| Crystal | Space group | System | Theory | Remark | Result | experimental value |
|---|---|---|---|---|---|---|
| Hg6MgS2Se5 | R3m | - | MACE-MPA-0+D3(BJ) (machine-learned potential) | - | formation enthalpy -0.34 eV atom⁻¹ | - |
| half-Heusler ZrRhBi | - | - | PBEsol+DMFT | - | largest local d moment surviving at long times in the paramagnet 0.035 μ_B; largest unscreened (instantaneous) d-shell local moment 1.162 μ_B | - |
| B2 ruthenium aluminide | - | - | r2SCAN | without LO-TO splitting | highest optical phonon frequency at Γ 325 cm-1 | - |
| B2Al2PAs3 | Cm | - | r²SCAN+D3(BJ) | doubtful | mean electronic dielectric constant ε_∞ 9.526; static refractive index n(0) averaged over directions 3.086 | - |
| Mn2Pb3Se2Te3 | R3m | - | SevenNet-l3i5 (machine-learned potential) | not the ground state | average volume per atom 28.9 Å3/atom | - |
| vanadium aluminum carbide MAX phase | P6_3/mmc | -1% isotropic strain within the (11-20) plane | TM | - | electronic density of states near the Fermi level (within about 0.2 eV) 0.541 states/eV per atom; strain energy 2.942 meV per atom; average in-plane stress (tensile positive) -4.046 GPa | - |
| LiTiRhSi | F-43m | - | RPA@r²SCAN | - | formation enthalpy -0.77 eV atom⁻¹ | - |
| MgHgS2 | C2/m | - | r2SCAN | - | average volume per atom 24.1 Å3/atom | - |
| GeSi7C8 | F-43m | constrained to the SnSi7C8 lattice | GFN1-xTB (tight binding) | - | computed smallest direct gap 2.027 eV | - |
| Mg4ZnCu3 | P4/mmm | - | PBEsol | - | B_0 71 GPa | - |
| SrOF | C2/m | - | r2SCAN | - | volumetric mass density 4.324 g/cm3; average nearest-neighbor distance ⟨d_NN⟩ 2.158 Å; unit-cell edge length a 6.798 Å; b-axis lattice constant 4.183 Å; unit cell dimension c 6.678 Å; conventional-cell β 97.29 ° | - |
| Pb3MgSe2Te2 | R3m | - | PET-MAD-S 1.6 (machine-learned potential) | without LO-TO splitting | highest optical phonon frequency at Γ 220 cm-1 | - |
| Hf2PdAg | P4/mmm | - | rev-vdW-DF2 | without LO-TO splitting | highest optical phonon frequency at Γ 134 cm-1 | - |
| BaRhSnGe2 | I4mm | - | HSE06 | without LO-TO splitting | highest optical phonon frequency at Γ 212 cm-1 | - |
| Cu3Ti-type Cu3Sn | - | -0.8% isotropic strain within the (001) plane | r2SCAN | - | electronic density of states near the Fermi level (within about 0.2 eV) 0.257 states/eV per atom; strain energy 0.957 meV per atom; average in-plane stress (tensile positive) -1.218 GPa | - |
| niobium diselenide | R-3m | - | LDA | - | average volume per atom 20.9 Å3/atom | NbSe2 (P-6m2): volume 22.24 Å³/atom (diffraction) |
| HfTa2Al4 | I4/mmm | - | PBEsol | - | C44 89.86 GPa; Poisson's ratio (Voigt–Reuss–Hill average) 0.234; longitudinal sound velocity v_l (polycrystalline) 5.473 km s⁻¹; polycrystalline shear wave velocity 3.225 km s⁻¹; θ_D from elastic constants 413.3 K | - |
| Mg3ZnO4 | P3m1 | - | SevenNet-l3i5+D3(BJ) (machine-learned potential) | - | formation enthalpy -2.38 eV atom⁻¹ | - |
| Mg2CdZnTe4 | P-4m2 | - | r2SCAN | - | computed E_gap 2.02 eV | - |
| HfTiIr2 | Imma | - | r2SCAN | - | electronic density of states near the Fermi level (within about 0.4 eV) 0.595 states/eV per atom; highest Γ-point phonon frequency of the simulation cell 262.3 cm-1; mixing energy relative to TiIr and HfIr in the Cmmm structure 19.98 meV per atom | - |
| fluorite-type nickel disilicide | - | applied [110]–[001] shear of +4.5% | HSE06 | - | computed E_gap 0.00 eV | - |
| IrRh2Al3 | P4/mmm | - | PBEsol | without LO-TO splitting | highest optical phonon frequency at Γ 414 cm-1 | - |
| B2NP | Pmn2_1 | - | HSE06 | - | computed E_gap 1.08 eV | - |
| LiAg4Br5 | I4/m | - | PBEsol | - | VRH shear modulus G 11.33 GPa; Young's modulus (Voigt–Reuss–Hill average) 31.39 GPa; C11 65.50 GPa; C12 37.06 GPa; C13 34.06 GPa | - |